Calculated properties

triclinic CuCoP2O7 in P1, triclinic by r2SCAN+U -> Pugh's ductility index (B/G) 2.62, P-wave velocity V_P 5.97 km s⁻¹, transverse sound velocity 3.00 km s⁻¹, mean acoustic wave velocity 3.36 km s⁻¹, Debye characteristic temperature 451 K, minimum lattice thermal conductivity 1.3 W m-1 K-1
cubic YPt4In in F-43m, cubic by r²SCAN (remark: metallic, and in good metals electrons carry most of the heat) -> Pugh's ductility index (B/G) 3.05, P-wave velocity V_P 4.14 km s⁻¹, transverse sound velocity 1.98 km s⁻¹, mean acoustic wave velocity 2.22 km s⁻¹, Debye characteristic temperature 252 K, minimum lattice thermal conductivity 0.65 W m-1 K-1
orthorhombic PdSeS in P212121, orthorhombic by r2SCAN+rVV10 -> Pugh's ductility index (B/G) 2.03, P-wave velocity V_P 3.73 km s⁻¹, transverse sound velocity 2.03 km s⁻¹, mean acoustic wave velocity 2.27 km s⁻¹, Debye characteristic temperature 247 K, minimum lattice thermal conductivity 0.58 W m-1 K-1
Sr2Rh4InSn3 in P-4m2 by r²SCAN (remark: metallic, and in good metals electrons carry most of the heat) -> Pugh's ductility index (B/G) 3.33, P-wave velocity V_P 4.17 km s⁻¹, transverse sound velocity 1.93 km s⁻¹, mean acoustic wave velocity 2.17 km s⁻¹, Debye characteristic temperature 230 K, minimum lattice thermal conductivity 0.57 W m-1 K-1
orthorhombic Cu4Au3Zn in Immm, orthorhombic by r²SCAN (remark: metallic, and in good metals electrons carry most of the heat) -> Pugh's ductility index (B/G) 3.67, P-wave velocity V_P 3.93 km s⁻¹, transverse sound velocity 1.76 km s⁻¹, mean acoustic wave velocity 1.98 km s⁻¹, Debye characteristic temperature 245 K, minimum lattice thermal conductivity 0.71 W m-1 K-1
orthorhombic HfNb3B4 in Pmm2, orthorhombic by r²SCAN (remark: metallic, and in good metals electrons carry most of the heat) -> Pugh's ductility index (B/G) 1.27, P-wave velocity V_P 7.64 km s⁻¹, transverse sound velocity 4.73 km s⁻¹, mean acoustic wave velocity 5.22 km s⁻¹, Debye characteristic temperature 683 K, minimum lattice thermal conductivity 1.8 W m-1 K-1
CuNiF4 in Pc by r2SCAN+U -> Pugh's ductility index (B/G) 2.96, P-wave velocity V_P 5.45 km s⁻¹, transverse sound velocity 2.63 km s⁻¹, mean acoustic wave velocity 2.96 km s⁻¹, Debye characteristic temperature 395 K, minimum lattice thermal conductivity 1.2 W m-1 K-1
tetragonal carbon dioxide in P42/mnm, tetragonal by r2SCAN+rVV10 -> Pugh's ductility index (B/G) 1.94, P-wave velocity V_P 3.17 km s⁻¹, transverse sound velocity 1.76 km s⁻¹, mean acoustic wave velocity 1.96 km s⁻¹, Debye characteristic temperature 245 K, minimum lattice thermal conductivity 0.66 W m-1 K-1 [experimental value: CO2 (Pa-3): longitudinal speed of sound = 2.9 km/s (80 K, sound velocity measurement by Yamashita and Kato), transverse speed of sound = 1.65 km/s (80 K, sound velocity measurement by Yamashita and Kato), Debye temperature = 151.8 K (calorimetric, low-temperature limit)]
tetragonal Mn3Ni4Ga in I4/mmm, tetragonal by r²SCAN (remark: metallic, and in good metals electrons carry most of the heat) -> Pugh's ductility index (B/G) 2.34, P-wave velocity V_P 5.55 km s⁻¹, transverse sound velocity 2.89 km s⁻¹, mean acoustic wave velocity 3.24 km s⁻¹, Debye characteristic temperature 419 K, minimum lattice thermal conductivity 1.2 W m-1 K-1
AgCu(SeO4)2 in P-1 by r²SCAN -> Pugh's ductility index (B/G) 1.84, P-wave velocity V_P 4.17 km s⁻¹, transverse sound velocity 2.34 km s⁻¹, mean acoustic wave velocity 2.60 km s⁻¹, Debye characteristic temperature 327 K, minimum lattice thermal conductivity 0.88 W m-1 K-1
cubic SrTcO3 by r²SCAN -> Pugh's ductility index (B/G) 1.99, P-wave velocity V_P 7.15 km s⁻¹, transverse sound velocity 3.92 km s⁻¹, mean acoustic wave velocity 4.37 km s⁻¹, Debye characteristic temperature 562 K, minimum lattice thermal conductivity 1.6 W m-1 K-1
trigonal CoRhSb2 in P-3m1, trigonal by r²SCAN (remark: metallic, and in good metals electrons carry most of the heat) -> Pugh's ductility index (B/G) 1.88, P-wave velocity V_P 4.79 km s⁻¹, transverse sound velocity 2.67 km s⁻¹, mean acoustic wave velocity 2.97 km s⁻¹, Debye characteristic temperature 339 K, minimum lattice thermal conductivity 0.82 W m-1 K-1
BaCu4VO(PO4)4 in P4212 by r2SCAN+U -> Pugh's ductility index (B/G) 2.00, P-wave velocity V_P 5.51 km s⁻¹, transverse sound velocity 3.02 km s⁻¹, mean acoustic wave velocity 3.36 km s⁻¹, Debye characteristic temperature 435 K, minimum lattice thermal conductivity 1.2 W m-1 K-1
triclinic C8H9BrOS in P-1, triclinic by r2SCAN+rVV10 -> Pugh's ductility index (B/G) 2.23, P-wave velocity V_P 3.19 km s⁻¹, transverse sound velocity 1.69 km s⁻¹, mean acoustic wave velocity 1.89 km s⁻¹, Debye characteristic temperature 260 K, minimum lattice thermal conductivity 0.78 W m-1 K-1
AgSn4(PO4)6 in P-1 by r²SCAN -> Pugh's ductility index (B/G) 1.89, P-wave velocity V_P 5.25 km s⁻¹, transverse sound velocity 2.93 km s⁻¹, mean acoustic wave velocity 3.26 km s⁻¹, Debye characteristic temperature 410 K, minimum lattice thermal conductivity 1.1 W m-1 K-1
Y3RuSi3 in C2/m by r²SCAN (remark: metallic, and in good metals electrons carry most of the heat) -> Pugh's ductility index (B/G) 1.48, P-wave velocity V_P 6.08 km s⁻¹, transverse sound velocity 3.62 km s⁻¹, mean acoustic wave velocity 4.01 km s⁻¹, Debye characteristic temperature 438 K, minimum lattice thermal conductivity 1.0 W m-1 K-1
orthorhombic TaNb14Pd in Cmmm, orthorhombic by r²SCAN (remark: metallic, and in good metals electrons carry most of the heat) -> Pugh's ductility index (B/G) 4.43, P-wave velocity V_P 5.02 km s⁻¹, transverse sound velocity 2.09 km s⁻¹, mean acoustic wave velocity 2.36 km s⁻¹, Debye characteristic temperature 270 K, minimum lattice thermal conductivity 0.75 W m-1 K-1
orthorhombic HfMoSi in Pnma, orthorhombic by r²SCAN (remark: metallic, and in good metals electrons carry most of the heat) -> Pugh's ductility index (B/G) 1.74, P-wave velocity V_P 5.85 km s⁻¹, transverse sound velocity 3.34 km s⁻¹, mean acoustic wave velocity 3.71 km s⁻¹, Debye characteristic temperature 434 K, minimum lattice thermal conductivity 1.1 W m-1 K-1
tetragonal IrCu4Zn5 in P4/mmm, tetragonal by r²SCAN (remark: metallic, and in good metals electrons carry most of the heat) -> Pugh's ductility index (B/G) 2.81, P-wave velocity V_P 4.65 km s⁻¹, transverse sound velocity 2.28 km s⁻¹, mean acoustic wave velocity 2.57 km s⁻¹, Debye characteristic temperature 328 K, minimum lattice thermal conductivity 0.94 W m-1 K-1
Lu7YO12 in I212121 by r²SCAN -> Pugh's ductility index (B/G) 2.19, P-wave velocity V_P 5.39 km s⁻¹, transverse sound velocity 2.87 km s⁻¹, mean acoustic wave velocity 3.21 km s⁻¹, Debye characteristic temperature 396 K, minimum lattice thermal conductivity 1.1 W m-1 K-1
trigonal potassium yttrium tetrafluoride in P31, trigonal by r²SCAN -> Pugh's ductility index (B/G) 2.09, P-wave velocity V_P 5.07 km s⁻¹, transverse sound velocity 2.74 km s⁻¹, mean acoustic wave velocity 3.06 km s⁻¹, Debye characteristic temperature 361 K, minimum lattice thermal conductivity 0.92 W m-1 K-1
orthorhombic BaMnF5 in P212121, orthorhombic by r2SCAN+U -> Pugh's ductility index (B/G) 2.18, P-wave velocity V_P 3.99 km s⁻¹, transverse sound velocity 2.13 km s⁻¹, mean acoustic wave velocity 2.38 km s⁻¹, Debye characteristic temperature 292 K, minimum lattice thermal conductivity 0.78 W m-1 K-1
tetragonal MgTaMoO6 in P42nm, tetragonal by r2SCAN+U -> Pugh's ductility index (B/G) 1.99, P-wave velocity V_P 7.05 km s⁻¹, transverse sound velocity 3.87 km s⁻¹, mean acoustic wave velocity 4.32 km s⁻¹, Debye characteristic temperature 574 K, minimum lattice thermal conductivity 1.6 W m-1 K-1
SrBr2·6H2O in P321 by r2SCAN+rVV10 -> Pugh's ductility index (B/G) 2.43, P-wave velocity V_P 3.81 km s⁻¹, transverse sound velocity 1.96 km s⁻¹, mean acoustic wave velocity 2.20 km s⁻¹, Debye characteristic temperature 293 K, minimum lattice thermal conductivity 0.86 W m-1 K-1